Calculated properties

K2NiF4-type Sr2TiO4, substitutional Sc on the Sr site (Sc(Sr)), site fraction 1/10 by r2SCAN (remark: doubtful) => net spin moment of the cell 0.111 μB, largest spin moment on one atom 0.018 μB
rhombohedral PtSSe [R-3m], 2D sheet, 2 layers thick by HSE06+D3 => mean distance to the nearest neighbour 2.422 Å, height between the outermost atoms 8.337 Å, mean spacing of the layers 5.838 Å
rhombohedral ordered Sn0.2Ge0.8S0.4Se0.6 [R3m], (11-20) surface, t_film = 3.9 Å by PBEsol => electron affinity 3.89 eV
hexagonal InBi [P-6m2], substitutional Sn on the In site (Sn(In)), site fraction 1/18 by r2SCAN (remark: doubtful: the cells may differ in a second way, such as a distortion that only some of them made, so their differences needn't come from the stated change) => density of states within about 0.4 eV of the Fermi level 0.478 states/eV per atom
tetragonal WV2O6 [P42/mnm] by PBEsol => density of states within about 0.4 eV of the Fermi level 0.564 states/eV per atom, spin polarisation near the Fermi level 46.09 %, largest spin moment on one atom 1.286 μB; vs experiment: ordered moment 0.9 μB (for V, neutron powder diffraction)
orthorhombic Co5Pt6Ni [Immm], (001) surface, t_film = 5.6 Å by PBEsol => mean distance to the nearest neighbour 2.583 Å, distance between the film's outermost nuclei 3.725 Å, shortest distance between two atoms 2.560 Å
tetragonal ordered Hg0.5Zn0.5O [I-42d], (110) surface, t_film = 3.5 Å by PBEsol => ionization energy 6.22 eV
monoclinic Pd5Au [C2/m], (100) surface, t_film = 4.5 Å by HSE12 => density of states within about 0.2 eV of the Fermi level 0.734 states/eV per atom
orthorhombic VMo2 [Cmcm] by PET-OMAD-S (machine-learned potential) => volume 14.5 Å³ per atom
triclinic Lu4Zr3O12 [P-1], substitutional Sc on the Zr site (Sc(Zr)) (site 2 of 2), site fraction 1/6 by r2SCAN => substitution energy 2.68 eV
monoclinic Mg3Cd2Zn2O7 [Cm], substitutional Cu on the Mg site (Cu(Mg)) (site 3 of 3), site fraction 1/9 by TASK => net spin moment of the cell 1.002 μB, largest spin moment on one atom 0.661 μB
LaY6LuSi8 [Cm] by PBEsol => bulk modulus 90 GPa